* LaCrO3 (R-3c): PBE largest spin moment on one atom 2.237 μB [lab value: LaCrO3 (Pnma): ordered moment = 2.8 μB (for Cr, give or take 0.2)]
* Nowotny–Juza LiZnAs: PBE+D3(BJ)+U volume 16.4 Å³ per atom
* monoclinic Ta₂O₅ (C2/m), V_Ta⁰, supercell size: 28 atoms, chemical potential limit: O-rich: PBEsol (remark: doubtful: it includes the strain energy of another functional's geometry) defect formation energy 8.24 eV
* alpha-MoB₂ (P6/mmm): PBEsol volume 8.6 Å³ per atom [lab value: volume = 8.36 Å³/atom (diffraction)]
* monoclinic NbMoS₄ (Cm), two-dimensional crystal, 3 ML: r²SCAN work function 6.25 eV
* cubic NbO(110) surface (Pm-3m), d_slab = 16.8 Å: SevenNet-0 (machine-learned potential) surface energy 1.56 J/m²
* tetragonal YSc₂InN₄(100) surface (I4/mmm), d_slab = 4.6 Å: PBEsol computed band gap 1.19 eV
* zinc-blende InSb (F-43m), Te_Sb, 1 out of 16: PBEsol+D3(BJ) computed gap between filled and empty levels 0.000 eV